Computed values

According to LC-ωPBE, rhombohedral CsRbHCl (R3m, #160) (+1.6% biaxial strain in the (0001) plane) has a min. optical phonon freq. at Γ (imag. as negative) of 48.11 cm⁻¹. At the PBEsol level, tetragonal Nb4Mn (I4/m, #87) (+2% biaxial strain in the (001) plane) shows an average DOS within approximately ±0.2 eV of the Fermi level of 0.907 states/eV per atom, a strain energy of 11.41 meV per atom and a mean biaxial stress (tension positive) of 5.431 GPa. According to MACE-MPA-0 (machine-learned potential), Ta4Al3GaB4 (Cm) has a B_0 of 213 GPa. At the PBEsol level, CsCu3SSe (P3m1) shows a Debye temperature from elastic wave velocities of 163.4 K. According to M05-2X, Al4NAs2Sb (I-4) (on the lattice of Ga4NAs2Sb) has a computed E_gap of 2.80 eV. At the MACE-MPA-0 (machine-learned potential) level, monoclinic PdCu2 (C2/m, #12) (+2.4% uniaxial strain along [100], other dimensions held) shows a strain energy of 4.632 meV per atom and an axial stress under uniaxial loading (tensile positive) of 4.521 GPa. At the HSE06+D3(BJ) level, rhombohedral SiP (silicon phosphide) (R-3m, #166) shows a computed minimum direct energy gap of 2.741 eV. Experiment gives SiP (Cmc21) a band gap of 1.71 eV. At the WC level, cubic LiScPtSi (F-43m, #216) shows a hole effective mass (harmonic mean over directions) of 0.367 mₑ, a polycrystalline shear modulus in the Voigt-Reuss-Hill approximation of 67.24 GPa, an isotropic Young's modulus in the Voigt–Reuss–Hill (VRH) scheme of 172.3 GPa, a C11 of 184.5 GPa and a C12 of 104.8 GPa. At the PBEsol level, MgTiFe4 (F-43m) (remark: doubtful) shows a formation energy from the elements of -0.15 eV per atom. According to PBEsol, cubic LiCa4B3N6 (Im-3m, #229) (remark: without LO-TO splitting) has a highest Γ-point phonon frequency of 1735 cm⁻¹. According to r2SCAN, cubic NbW2 (Fd-3m, #227) (remark: doubtful: two programs disagree under PBEsol) has an electron-phonon resistivity at 300 K of 76.4 μΩ cm. According to SCAN, VFe3 (Pm-3m) (+1% uniaxial strain along [111]) (remark: doubtful) has an average DOS within approximately ±0.2 eV of the Fermi level of 0.798 states/eV per atom, an average electron speed at the Fermi level of 2.548 10⁵ m/s, a spin polarisation near the Fermi level of -92.36 %, a highest spin magnetic moment among all atomic sites of 2.317 μ_B, a strain energy of -2.746 meV per atom and an axial stress under uniaxial loading (tensile positive) of -4.068 GPa. According to PBEsol, Ta2Ni3Ir (R-3m) has a B_0 of 271 GPa. According to r2SCAN, CdZn3S4 (Amm2) has a formation energy from the elements of -0.89 eV per atom. At the SCAN level, YCu3Ga2 (Cmmm) (remark: doubtful: it includes the strain energy of another functional's geometry) shows a formation energy from the elements of -0.47 eV per atom. According to PBEsol, monoclinic ordered Ga0.6Al0.4As0.8Sb0.2 (Cm, #8) has a computed minimum direct energy gap of 0.688 eV. According to PBEsol, tetragonal AlB2N2P (I-4m2, #119) (+3% uniaxial strain along [110]) (remark: without LO-TO splitting) has a highest Γ-point phonon frequency of 920 cm⁻¹. At the r²SCAN+D3(BJ) level, CdMg7O8 (P3m1) shows a min. optical phonon freq. at Γ (imag. as negative) of 100.2 cm⁻¹, an average electronic part of the relative permittivity of 3.041, a static refractive index n(0) averaged over directions of 1.744 and a refractive index difference n_e − n_o of 0.029. At the SevenNet-l3i5 (machine-learned potential) level, Sc4Pd3AuAg4 (Imm2) shows a volume of 18.4 Å^3/atom. At the PET-OMat-S+D3(BJ) (machine-learned potential) level, orthorhombic CuGaSeTe (I2_12_12_1, #24) (+0.8% biaxial strain in the (100) plane) shows a volume of 24.4 Å^3/atom. At the HSE06+BSE level, monoclinic Rb3LaF6 (C2/m, #12) (remark: doubtful) shows a ground-state direct-exciton binding energy of 2.505 eV, a spectral position of the lowest-energy bright exciton of 6.499 eV and a real part of the complex refractive index at 589 nm with excitonic effects of 1.474. According to r²SCAN-L, C15 NbCo2 (Fd-3m) (+3% uniaxial strain along [111]) has a volume of 12.7 Å^3/atom. Measurements on unstrained NbCo2 (Fd-3m) find a volume of 12.95 Å³/atom (diffraction). At the LAK level, hexagonal La2Pd2SnAs (P-6m2, #187) shows an average DOS within approximately ±0.2 eV of the Fermi level of 0.470 states/eV per atom. At the LDA level, rhombohedral RuNiSn4 (R-3m, #166) (remark: doubtful: it includes the strain energy of another functional's geometry) shows a formation energy from the elements of -0.17 eV per atom. According to PET-OMat-S (machine-learned potential), ZrNb2Mo (P4/mmm) has a B_0 of 141 GPa. According to r2SCAN, wolframite-type nickel tungstate (-1% biaxial strain in the (001) plane) (remark: not the ground state) has a highest spin magnetic moment among all atomic sites of 1.670 μ_B, a strain energy of 2.046 meV per atom and a mean biaxial stress (tension positive) of -3.132 GPa. Experiment gives NiWO4 (P2/c) an ordered moment of 2.25 μB (for Ni, by neutron diffraction, on a single crystal). At the r2SCAN level, Ta4WCr (P4/mmm) shows a density of 16.03 g/cm^3, an average nearest-neighbour interatomic distance of 2.732 angstrom, a cell length a of 3.189 angstrom, a c lattice constant of 9.775 angstrom and an average nearest-neighbor distance at the 8-coordinate Cr site of 2.700 angstrom. At the PBEsol level, GaAlB2Sb4 (Pmm2) (+2% biaxial strain in the (001) plane) (remark: without LO-TO splitting) shows a highest Γ-point phonon frequency of 496 cm⁻¹. At the HSE06 level, monoclinic Ag2GeS3 (Cc, #9) (+1% biaxial strain in the (010) plane, other dimensions held) shows a computed E_gap of 1.53 eV. Experimentally, unstrained Ag2GeS3 (Cmc21) has a band gap of 1.98 eV (optical absorption edge). At the vdW-DF2 level, rock-salt BaO (Fm-3m) shows a volume of 23.0 Å^3/atom. According to PET-OMat-S (machine-learned potential), monoclinic Si (silicon) (C2/m, #12) (+2% uniaxial strain along [100], other dimensions held) has a strain energy of 3.575 meV per atom and an axial stress under uniaxial loading (tensile positive) of 2.676 GPa. At the GW (G0W0@HSE06) level, monoclinic CaClI (C2/m, #12) (+1.5% uniaxial strain along [001]) (remark: doubtful: the step to a band edge, which was taken from another method's bands, may not hold here) shows a computed E_gap of 6.54 eV.